Simulation summary

We ran DFT (PBEsol) on orthorhombic ordered Zr2PtZn0.75Hg0.25 (space group Immm) ((001) in-plane biaxial strain of -1.5%) and found that its mean atomic volume is 18 A^3/atom.
We ran SevenNet-l3i5 (machine-learned potential) on rhombohedral As3 In7 P4 (space group R3m) (ordered, space group R3m, 14% unlike pairs) and found that its mean atomic volume is 28 A^3/atom.
We ran PET-OMat-S (machine-learned potential) on rhombohedral Ir1 Mg3 O6 (space group R-3) and found that its mean atomic volume is 11 A^3/atom.
We ran DFT (LDA) on trigonal germanium(II) bromide (space group P-3m1) and found that its mean atomic volume is 27 A^3/atom. Experiment gives GeBr2 (P21/c) a volume of 30.49 Å³/atom (diffraction).
We ran hybrid DFT (HSE06) on monoclinic ordered Ba0.5Sr0.5ScF5 (space group C2) and found that its mean atomic volume is 18 A^3/atom.
We ran SevenNet-l3i5 (machine-learned potential) on Mg3In2O6 (space group R3m) and found that its mean atomic volume is 13 A^3/atom.
We ran hybrid DFT (HSE06) on monoclinic Pb3 S1 Se2 (space group C2/c) and found that its mean atomic volume is 28 A^3/atom.
We ran DFT (PBEsol) on Ag2CuAsSe4 (space group C2) and found that its mean atomic volume is 24 A^3/atom.
We ran rVV10 on monoclinic C14H18Ag2Cl4N2 (space group C2/m) ((001) in-plane biaxial strain of -3%) and found that its mean atomic volume is 11 A^3/atom.
When BaZrF6 (space group Fm-3m) (-0.75% biaxial strain in the (110) plane) is calculated with DFT (r2SCAN), the mean atomic volume is 24 A^3/atom. In experiments on unstrained BaZrF6 (Cmme), the volume is 15.02 Å³/atom (293 K, diffraction).
We ran DFT (r2SCAN) on tetragonal Au1 Pd1 Si4 (space group P4/mmm) and found that its mean atomic volume is 17 A^3/atom.
When Sc4PtNi2Sn (space group R-3m) is calculated with DFT (PBEsol), the mean atomic volume is 17 A^3/atom.